DFT results

We ran MACE-MPA-0+D3(BJ) (machine-learned potential) on YGa₂AlO₆ (R3) (remark: without LO-TO splitting) and found that its maximum zone-center phonon frequency (no LO-TO splitting) is 704 cm^-1.
We ran PET-OMat-S (machine-learned potential) on NiCuZn₂ (Pmmm) ((010) plane strained biaxially by +1.2%) (remark: without LO-TO splitting) and found that its maximum zone-center phonon frequency (no LO-TO splitting) is 231 cm^-1.
When Y2RhZn (P4/mmm) is calculated with DFT-PBE (remark: without LO-TO splitting), the maximum zone-center phonon frequency (no LO-TO splitting) is 178 cm^-1.
We ran MACE-MPA-0 (machine-learned potential) on rock-salt ZrN (Fm-3m) (+1.5% biaxial strain in the (001) plane) (remark: without LO-TO splitting) and found that its maximum zone-center phonon frequency (no LO-TO splitting) is 417 cm^-1.
We ran PET-OMat-S (machine-learned potential) on Fe₃PtNi (P4mm) (remark: without LO-TO splitting) and found that its maximum zone-center phonon frequency (no LO-TO splitting) is 274 cm^-1.
We ran PET-OMAD-S (machine-learned potential) on Cd3ZnS3Se (R3m) (remark: without LO-TO splitting) and found that its maximum zone-center phonon frequency (no LO-TO splitting) is 285 cm^-1.
When Ti₃Mo (Fm3̄m) is calculated with MACE-MPA-0 (machine-learned potential) (remark: without LO-TO splitting), the maximum zone-center phonon frequency (no LO-TO splitting) is 236 cm^-1.
When InCuSc₂O₄ (P6̄m2) is calculated with DFT (r2SCAN) (remark: without LO-TO splitting), the maximum zone-center phonon frequency (no LO-TO splitting) is 717 cm^-1.
When Pb3Si3N8 (P-6) is calculated with PET-OMAD-S (machine-learned potential) (remark: without LO-TO splitting), the maximum zone-center phonon frequency (no LO-TO splitting) is 893 cm^-1.
When cubic perovskite CaTiO₃ (8 GPa) is calculated with DFT-PBEsol (remark: without LO-TO splitting), the maximum zone-center phonon frequency (no LO-TO splitting) is 642 cm^-1.
We ran Tersoff (force field) on hexagonal-diamond Ge (P6₃/mmc) (ε_[112̄0] = +1.6%, uniaxial) (remark: without LO-TO splitting) and found that its maximum zone-center phonon frequency (no LO-TO splitting) is 329 cm^-1. As measured, unstrained Ge (4-layer polytype, P63/mmc) has a highest zone-centre phonon of 299 cm⁻¹ (powder, Raman).
When PbSrFeBiO6 (F-43m) is calculated with CHGNet 0.3.0 (machine-learned potential) (remark: not the ground state; without LO-TO splitting), the maximum zone-center phonon frequency (no LO-TO splitting) is 604 cm^-1.
We ran DFT-PBE on Al₂CS (R3m) ((0001) plane strained biaxially by -1%) (remark: without LO-TO splitting) and found that its maximum zone-center phonon frequency (no LO-TO splitting) is 720 cm^-1.
When RuPdZnPb (P4mm) ((001) plane strained biaxially by +1.6%) is calculated with PET-MAD-S 1.6 (machine-learned potential) (remark: without LO-TO splitting), the maximum zone-center phonon frequency (no LO-TO splitting) is 184 cm^-1.
We ran DFT-PBEsol on MgTaNbO6 (P42nm) (+2.25% biaxial strain in the (001) plane, other dimensions held) (remark: without LO-TO splitting) and found that its maximum zone-center phonon frequency (no LO-TO splitting) is 826 cm^-1.
We ran DFT (r2SCAN) on InSn (P6₃/mmc) (remark: without LO-TO splitting) and found that its maximum zone-center phonon frequency (no LO-TO splitting) is 123 cm^-1.